Calculated properties

| Crystal | Symmetry | Method | Volume [Å³ per atom] | experiment |
|---|---|---|---|---|
| MgCdHgO3 | Cm | r²SCAN | 15.1 | - |
| zinc-blende ZnS | F-43m | PBE | 20.0 | volume 19.78 Å³/atom (diffraction) |
| cubic NaI | Fm-3m, #225 | r²SCAN | 33.7 | volume 33.90 Å³/atom (diffraction) |
| orthorhombic Sb2NbAsO10 | Amm2, #38 | PBE | 15.9 | - |